SnCoTh in No. 189 was studied in DFT (r2SCAN), where its B<sub>0</sub> equals 117 GPa.
Au<sub>3</sub>CsTe<sub>3</sub> in No. 223 was studied in r²SCAN+rVV10, where its mass per unit volume equals 8.14 g/cc, its energy above the lowest-energy combination of other phases equals 56 meV/atom, its cohesive energy E<sub>c</sub> equals 3.12 eV atom⁻¹ and its electronic density of states at the Fermi level N(E<sub>F</sub>) equals 0.58 per eV per atom.
Within DFT (r2SCAN), Mo<sub>4</sub>Ta (107) in No. 139 is found to have a WF of 4.33 eV.
Within r²SCAN+rVV10, In<sub>3</sub>PdBa in No. 63 is found to have an ω<sub>max</sub>(Γ) without LO-TO splitting of 173 cm-1, a wavenumber of the softest optical phonon of 39 cm-1 and a vibrational frequency of barium moving in phase with its own copies of 87 cm-1.
Ti<sub>2</sub>BaO<sub>5</sub> in No. 62 was studied in TASK, where its theoretical E<sub>g</sub>,dir^TASK − E<sub>g</sub>,fund^TASK equals 0.19 eV.
Within strained cells' stresses (r²SCAN), AcAs in No. 225 is found to have a longitudinal elastic constant supplied to AMSET of 118 GPa.
Within DFT (r2SCAN), InNb<sub>5</sub> (131) in No. 65 is found to have a specific surface energy of 2.06 J/m2.
Within r²SCAN+rVV10, TiTe<sub>3</sub> in No. 11 is found to have a mass per unit volume of 6.56 g/cc, an energy above the lowest-energy combination of other phases of 40 meV/atom, a cohesive energy E<sub>c</sub> of 3.69 eV atom⁻¹ and an electronic density of states at the Fermi level N(E<sub>F</sub>) of 0.34 per eV per atom.
Au<sub>3</sub>Ag<sub>2</sub>Ba<sub>3</sub> in No. 189 was studied in r²SCAN+rVV10, where its theoretical energy band gap equals 0.00 eV.
In<sub>3</sub>AuPd<sub>4</sub> (113) in No. 123 was studied in r²SCAN+rVV10, where its specific surface energy equals 1.43 J/m2.
Within DFT (r2SCAN), Al<sub>2</sub>Cu<sub>3</sub>Sc (10-12) in No. 164 is found to have a specific surface energy of 1.33 J/m2.
Zr<sub>3</sub>YN<sub>4</sub> in No. 65 (spin-orbit: if heavy) was studied in DFT (r2SCAN), where its lowest principal resistivity ρ<sub>min</sub> at room temperature (phonon scattering only) equals 17.21 micro-ohm cm, its maximum-to-minimum directional resistivity ratio equals 1.05, its Ziman resistivity ρ<sub>e</sub>-ph at T = 77 K (r²SCAN plus SOC correction, if any) equals 1.54 micro-ohm cm, its temperature coefficient of the phonon-limited resistivity at room temperature (r2SCAN, with any spin-orbit correction) equals 0.434 % per K, its electron transport relaxation time τ<sub>tr</sub> at room temperature (Drude model, r2SCAN, incl. any SOC correction) equals 6.0 fs and its plasma frequency (r2SCAN, with any SOC correction) equals 6.81 eV.
monoclinic AlNbO4 in C2/m was studied in r²SCANh (remark: without LO-TO splitting), where its highest-frequency Γ mode without LO–TO splitting equals 950 cm-1.
Within hybrid DFT (HSE06), CdSb<sub>2</sub>S<sub>4</sub> in No. 12 is found to have a ΔE<sub>f</sub> of -0.39 eV atom⁻¹.
TeSe<sub>2</sub> in No. 5 was studied in Boltzmann equation in r²SCAN+rVV10, where its coherence fraction κ<sub>C</sub>/(κ<sub>P</sub> + κ<sub>C</sub>) at room temperature from r2SCAN BTE calculations equals 1.89 %, its highest-to-lowest directional ratio of lattice thermal conductivity κ<sub>l</sub> at room temperature obtained by solving the BTE with r2SCAN force constants equals 3.31, its lattice thermal conductivity along the least conductive direction at room temperature (BTE, r2SCAN) equals 1.11 W/m·K, its average frequency-normalised phonon linewidth at room temperature (Boltzmann transport, r2SCAN) equals 2.09 % and its average lattice thermal conductivity at room temperature from the Boltzmann transport equation with r2SCAN equals 2.11 W/m·K.
Within DFT (r2SCAN), Rh2O3(II)-type Ga<sub>2</sub>O<sub>3</sub> (210) is found to have a specific surface energy of 1.17 J/m2.
cubic Rb<sub>2</sub>GeF<sub>6</sub> in No. 225 was studied in DFT (r2SCAN), where its conduction-band effective mass equals 0.62 m0.
Within hybrid DFT (HSE06), Ga<sub>2</sub>SiSe in No. 122 is found to have a theoretical smallest direct band-gap energy E<sub>g</sub>,dir of 1.78 eV, a mass per unit volume of 4.38 g/cc and an energy above the lowest-energy combination of other phases of 42 meV/atom.
Within hybrid DFT (HSE06), KAgZrTe3 in Cmcm is found to have a theoretical smallest direct band-gap energy E<sub>g</sub>,dir of 0.27 eV.
CuSbS<sub>2</sub> in No. 62 (temperature: 300) was studied in HSE06+D3, where its κ<sub>ph</sub> at room temperature along the most thermally conductive direction, from the BTE at the HSE06 level equals 6.08 W/m·K, its average isotopically pure lattice thermal conductivity at room temperature (BTE, HSE06) equals 4.31 W/m·K, its HSE06-BTE ratio of four-phonon to total scattering for heat-conducting modes at room temperature equals 14.0 %, its phonon mean free path at which the normalized cumulative κ<sub>L</sub> reaches 0.5 (BTE with HSE06, T = 300 K) equals 86.0 nm, its a-axis lattice thermal conductivity at room temperature (BTE, HSE06) equals 4.18 W/m·K and its b-axis lattice thermal conductivity at room temperature (HSE06, phonon BTE) equals 6.08 W/m·K. In the lab, CuSbS2 (Pnma) shows a thermal conductivity of 1.5 W/(m K) (300 K).
Within DFT (r2SCAN), Ba3Nb2S7 in I4/mmm is found to have a shear modulus of elasticity of 37 GPa and an E of 95 GPa.
Y<sub>2</sub>SeS<sub>2</sub> in No. 71 was studied in vdW-DF-cx, where its cell volume per atom equals 26.8 Å^3/atom.
Within Boltzmann equation in r²SCAN+rVV10, sulvanite-type NbCu<sub>3</sub>Se<sub>4</sub> is found to have a coherence fraction κ<sub>C</sub>/(κ<sub>P</sub> + κ<sub>C</sub>) at room temperature from r2SCAN BTE calculations of 1.33 %, a highest-to-lowest directional ratio of lattice thermal conductivity κ<sub>l</sub> at room temperature obtained by solving the BTE with r2SCAN force constants of 1.00, a lattice thermal conductivity along the least conductive direction at room temperature (BTE, r2SCAN) of 6.07 W/m·K, an average frequency-normalised phonon linewidth at room temperature (Boltzmann transport, r2SCAN) of 1.47 % and an average lattice thermal conductivity at room temperature from the Boltzmann transport equation with r2SCAN of 6.07 W/m·K.
Within r²SCAN with independent particles and HSE06's gap, Ta<sub>2</sub>AlO<sub>6</sub> in No. 136 (gap: HSE06, wavelength: 589, thickness: 500) is found to have a polarization anisotropy of the absorption onset of 0.07 eV, an α(589 nm) of 7.76 per μm, a photovoltaic efficiency limit for an absorber thickness of 500 nm of 27.9 % and an independent-particle electronic dielectric constant of 5.82.